rigid-ion Morse (force field) gives MgCoO2 (P3m1) (remark: not the ground state) a volume of 12.0 Å³ per atom.

PBEsol gives PtCuAl3 (I4mm) a volume of 14.2 Å³ per atom.

SevenNet-0 (machine-learned potential) predicts that cubic CsPbCl3 (Pm-3m, No. 221) has a volume of 37.8 Å³ per atom. Experiment gives it a volume of 35.22 Å³/atom (diffraction).

PBEsol predicts that Cs2CuAsBr6 (P4/mmm, No. 123) has a volume of 29.7 Å³ per atom.

GFN1-xTB (tight binding) predicts that Cu2BrI (R3m, No. 160) has a volume of 27.2 Å³ per atom.

r2SCAN gives Mg3CdGe2Si2N8 (P1) a volume of 11.5 Å³ per atom.

r²SCAN+D3(BJ) gives CdI2-type MgCl2 (under biaxial strain of +1% in the (0001) plane) a volume of 22.4 Å³ per atom. As measured, unstrained MgCl2 (P-3m1) has a volume of 22.68 Å³/atom (diffraction).

LDA predicts that GaSb (P63/mmc) has a volume of 22.6 Å³ per atom.

PBE+D3(BJ) gives In3GaTe2Se2 (P3m1, No. 156) (uniaxially strained by -2% along [1-100]) a volume of 30.5 Å³ per atom.

PBEsol predicts that TiZrO4 (P-4m2, No. 115) (at 4 GPa) has a volume of 10.2 Å³ per atom.

r²SCAN+rVV10 gives Ni2GeSi (P2_1/m, No. 11) a volume of 12.5 Å³ per atom.

PET-OMat-S (machine-learned potential) predicts that rock-salt SnSe (under biaxial strain of -1% in the (001) plane) has a volume of 27.3 Å³ per atom. Experiment gives unstrained SnSe (Fm-3m) a volume of 27.27 Å³/atom (diffraction).

rev-vdW-DF2 predicts that Zn3GeO4 (Cm, No. 8) (remark: doubtful: it relaxed to a cell whose proportions differ from the given one's by over 8%) has a volume of 12.5 Å³ per atom.

PBEsol gives Fe3Pt4Ni5 (Pmmm, No. 47) (uniaxially strained by +2.4% along [001]) a volume of 12.4 Å³ per atom.

rigid-ion Morse (force field) predicts that GeSiO4 (Cmmm, No. 65) has a volume of 8.9 Å³ per atom.

PET-OMAD-S (machine-learned potential) gives Hg6S3Se2Te (Cm) a volume of 27.9 Å³ per atom.

PET-OMAD-S+D3(BJ) (machine-learned potential) predicts that ZnCdSSe (Pm, No. 6) (uniaxially strained by +2% along [010]) has a volume of 22.9 Å³ per atom.

PET-OMat-S (machine-learned potential) predicts that Li3SeS2 (P4/mmm) (at 15 GPa) has a volume of 12.9 Å³ per atom.

PET-OMat-S (machine-learned potential) gives WMoRu6 (P-6m2, No. 187) (under biaxial strain of +3% in the (0001) plane) a volume of 14.9 Å³ per atom.

r2SCAN gives TiCoNi2Al2 (Amm2, No. 38) a volume of 12.3 Å³ per atom.

r²SCAN+rVV10 gives K2TaNbO6 (C2, No. 5) a volume of 15.6 Å³ per atom.

BLYP gives AsGa2AlP4 (P-4m2, No. 115) a volume of 23.7 Å³ per atom.

PET-MAD-S 1.6 (machine-learned potential) gives Hf3Ta5Si8 (Pm) a volume of 15.6 Å³ per atom.

RPBE predicts that MnCo2Pt3Ni2 (P4mm, No. 99) (remark: doubtful) has a volume of 13.5 Å³ per atom.